DFT results

beta-gallium(III) oxide
functional: DFT-r2SCAN
remark: without LO-TO splitting
highest phonon wavenumber at q = 0 (without LO–TO splitting): 762 1/cm
lab value: highest zone-centre phonon 766.2 cm⁻¹ (beta (monoclinic), single crystal, Raman spectroscopy)

rhombohedral bismuth [#166], +3% [1-100] uniaxial strain, lateral dimensions fixed
functional: DFT-PBEsol
remark: without LO-TO splitting
highest phonon wavenumber at q = 0 (without LO–TO splitting): 94 1/cm
lab value: unstrained Bi (rhombohedral, R-3m): highest zone-centre phonon 100 cm⁻¹ (inelastic neutron scattering)

trigonal TiHfSi2C4 [#156]
functional: PET-MAD-S 1.6+D3(BJ) (machine-learned potential)
remark: without LO-TO splitting
highest phonon wavenumber at q = 0 (without LO–TO splitting): 856 1/cm

monoclinic Zr2N2O [#12]
functional: DFT-HSE06
remark: without LO-TO splitting
highest phonon wavenumber at q = 0 (without LO–TO splitting): 703 1/cm